Pb3Ge2S3Se2 (R3m, rhombohedral); LDA; V/N: 23 Å³ per atom
GaInAsSb (Pmm2, orthorhombic); PBEsol; lowest zone-centre optic mode frequency (negative when imaginary): 31.59 cm⁻¹
HfIn2MgO6 (R3, rhombohedral), under uniaxial strain of -4.5% in the [11-20] direction, other dimensions fixed; HSE06; lowest zone-centre optic mode frequency (negative when imaginary): 129.3 cm⁻¹
PbCaBa2Te4 (P2/m, monoclinic); HSE06; calculated direct gap E_g,dir: 2.577 eV
Hf6VMoSi4 (C2/m); HSE06; calculated band gap: 0.0 eV
TaS2 (R-3m, rhombohedral), -1.6% uniaxial strain parallel to [1-100]; HSE06+D3(BJ); calculated band gap: 0.0 eV
Zn2CdMgTe4 (R3m, rhombohedral); TASK; m_e*: 0.17 m0
AuAgSr2O4 (C2/m, monoclinic), (100) in-plane biaxial strain of +1%; PET-OMat-S (machine-learned potential); V/N: 16 Å³ per atom
WTa3O6 (R3, rhombohedral); HSE12; N(E) within ~0.4 eV of E_F: 0.346 states/eV per atom
CuInW2O8 (C2/c); r²SCAN; V/N: 12 Å³ per atom [observed: volume 11.68 Å³/atom (diffraction)]
SrCa2LaNi (P4/mmm), -1.5% biaxial strain in the (100) plane; vdW-DF-cx; N(E) within ~0.2 eV of E_F: 0.769 states/eV per atom; elastic strain energy: 3.227 meV atom⁻¹; mean in-plane stress σ_∥ (positive = tensile): -1.030 GPa
Hf2WN3 (I4/mmm); OFR2; N(E) within ~0.2 eV of E_F: 0.415 states/eV per atom
PbGe2 (C2/m, monoclinic); PBEsol; N(E) within ~0.4 eV of E_F: 0.313 states/eV per atom; ω_max(Γ) of the simulation cell: 269.5 cm⁻¹
Ba2PtH4 (I4/mmm), on the lattice of Sr2PtH4; PBEsol (remark: doubtful: two programs disagree under PBEsol); mean clamped-ion dielectric constant: 8.580; mean long-wavelength refractive index: 2.929; signed birefringence (n_ε − n_ω): -0.173
Ba2LaTaS6 (R-3); GW (G0W0@HSE06); calculated band gap: 2.3 eV
ZnMg3O4 (P-6m2, hexagonal), (0001) in-plane biaxial strain of +0.75%; PBEsol; elastic strain energy: 0.748 meV atom⁻¹; mean in-plane stress σ_∥ (positive = tensile): 1.781 GPa
AlZn3 (Pm-3m, cubic); PET-OMat-S (machine-learned potential); ΔH_f: 0.0 eV per atom
BaPdCdGa (R3m), -1% uniaxial strain along [0001]; r²SCAN; V/N: 26 Å³ per atom
Al2In2NP3 (P3m1, trigonal); GFN1-xTB (tight binding); lowest zone-centre optic mode frequency (negative when imaginary): 42.68 cm⁻¹
V2MnRu2Ir (I4/mmm); PBEsol (remark: not the ground state; doubtful: the cell and its end members may not have kept one structure); mixing enthalpy with respect to P4/mmm V2MnRu3 and P4/mmm V2MnIr3: -16.91 meV atom⁻¹
Ba4AsBr5 (Immm, orthorhombic); mTASK; hole eff. mass (directional harmonic avg.): 3.445 m0
Zn2CdMg2Se5 (I-4m2, tetragonal); HISS; V/N: 25 Å³ per atom
Ru2SrGe2 (I4/mmm, tetragonal); vdW-DF2; V/N: 21 Å³ per atom
Ga2Ag2GeO6 (C2/m, monoclinic), under an applied pressure of 3 GPa; PBEsol; lowest zone-centre optic mode frequency (negative when imaginary): 66.71 cm⁻¹